r2SCAN+rVV10 gives Rb2PbCuBr6 [C2/c] a mean atomic volume of 33.8 Å³ per atom.
r²SCAN gives Nb2WB2 [Cmmm] a mean atomic volume of 12.3 Å³ per atom.
r²SCAN predicts that the chromium vanadium oxide CrV2O5 [Cc] has a mean atomic volume of 10.0 Å³ per atom.
r2SCANh gives magnesium sulfide [Pm-3n] a mean atomic volume of 27.8 Å³ per atom. Experimentally, MgS (Fm-3m) has a volume of 17.61 Å³/atom (diffraction).